At the r²SCAN level, MoAl5 (space group R-3c) shows a phonon-limited in-plane resistivity ρ_ab at 300 K of 20.56 micro-ohm cm, a 300 K lattice-scattering resistivity along c of 20.37 micro-ohm cm, an electron-phonon interaction constant lambda of 0.307 and an electron mean free path (EMFP) at 300 K of 11.56 nm.
At the PBEsol level, ordered Hg0.75Zn0.25Se0.25Te0.75 (space group Cm) shows a ρ of 7.490 g cm⁻³, a mean distance to the closest neighbouring atom of 2.648 Å, a lattice parameter along the a axis of 14.79 Å, a unit-cell parameter b of 4.459 Å, a c of 7.705 Å and a β angle of the conventional unit cell of 99.84 degrees.
At the LDA level, Mg2PbGeN4 (space group Pmn2_1) shows a formation energy per atom of -0.51 eV per atom.
At the HSE12s level, La2Ag2O5 (space group C2/m) (external pressure of 8 GPa) shows a computed band gap of 0.00 eV.
According to PET-OMat-S (machine-learned potential), V6Mo3MnCr2 (space group Cmmm) (uniaxial strain ε = -1.2% along [010]) has a volume of 13.3 Å³ per atom.
At the LDA level, PtAu3 (space group Pm-3m) (on the lattice of PtPd3) shows a lowest zone-center optical phonon frequency (negative if imaginary) of 138.6 cm-1.
At the r²SCAN level, Cd4Co (space group I4/m) shows a ρ of 9.013 g cm⁻³, a mean distance to the closest neighbouring atom of 2.659 Å, a lattice parameter along the a axis of 7.885 Å, a c of 3.014 Å and an average Cd-site bond length (2 nearest neighbors) of 2.659 Å.
According to LDA, LuScHfC2 (space group Imm2) has a N(E) within ~0.4 eV of E_F of 0.457 states/eV per atom.
According to rev-vdW-DF2, BSe (space group P63mc) has a formation energy per atom of 0.71 eV per atom.
At the B3PW91 level, KTlSr2Br6 (space group R3) shows a volume of 40.3 Å³ per atom.
At the EAM (force field) level, Zr4PdAg (space group I422) shows an elastic tensor component C11 of 119.5 GPa, an elastic tensor component C12 of 144.1 GPa, an elastic tensor component C13 of 106.1 GPa, an elastic tensor component C33 of 165.3 GPa and an elastic tensor component C44 of 32.43 GPa.
According to SevenNet-0 (machine-learned potential), Lu4N3 (space group I4/mmm) has a lowest zone-center optical phonon frequency (negative if imaginary) of 105.0 cm-1.
According to r²SCAN, zinc-blende magnesium selenide (space group F-43m) has a K_0 of 50 GPa. In experiments on MgSe (Fm-3m), the bulk modulus is 62.8 GPa (powder, energy-dispersive X-ray diffraction under pressure).
At the HSE06 level, AcInSe2 (space group P2_1/m) shows a computed band gap of 1.94 eV.
According to LDA, Hf2Ru (space group P4/mmm) has a formation energy per atom of -0.53 eV per atom.
At the r²SCAN+D3(BJ) level, ordered In0.5Ga0.5SbSe (space group Pm) shows a lattice parameter along the a axis of 6.559 Å, a unit-cell parameter b of 3.977 Å, a c of 7.549 Å, a ρ of 5.174 g cm⁻³, a mean distance to the closest neighbouring atom of 2.578 Å and an avg. distance from In to its 4 NNs of 2.679 Å.